Simulation summary

formula	symmetry	system	observed	theory	remark	result
lanthanum tantalate	P-4m2, No. 115	-	LaTaO4 (P21/c): highest zone-centre phonon = 832 cm⁻¹ (polycrystal, 97.5% dense, infrared reflectivity fit)	DFT (r2SCAN)	without LO-TO splitting	highest phonon wavenumber at q = 0 (without LO–TO splitting) 657 1/cm
Ga2TeSe	P3m1, No. 156	-	GaTe0.5Se0.5 (alloy, monoclinic, C2/m): band gap = 1.8 eV (nanostructure, photoluminescence)	HSE06@PBE	-	calculated direct band gap 0.621 eV
TiS2	P-3m1	+2.4% biaxial strain in the (0001) plane	-	r2SCAN+rVV10	-	strain-induced change in total energy 11.35 meV per atom; average in-plane normal stress (+ tensile, − compressive) 4.054 GPa
zinc-blende SiGe	-	shear strain of +2.25% between the [110] and [001] directions	-	AM05	-	lowest ω_opt(Γ) (< 0 if imaginary) 408.0 1/cm
tetragonal BaTiO3	P4mm	+1.5% biaxial strain in the (100) plane	-	DFT (PBE)	-	strain-induced change in total energy 3.526 meV per atom; average in-plane normal stress (+ tensile, − compressive) 2.727 GPa
TaRuBa2O6	Fm-3m, No. 225	-	-	DFT (PBEsol)	without LO-TO splitting	highest phonon wavenumber at q = 0 (without LO–TO splitting) 777 1/cm
LiK5S6	Amm2, No. 38	-	-	DFT (r2SCAN)	-	direction-averaged hole mass mh (harmonic mean) 2.189 m_e
silver(I) iodide	Fm-3m, No. 225	-	AgI (P6mm): volume = 34.45 Å³/atom (diffraction)	GFN1-xTB (tight binding)	-	volume per atom 29 Å^3/atom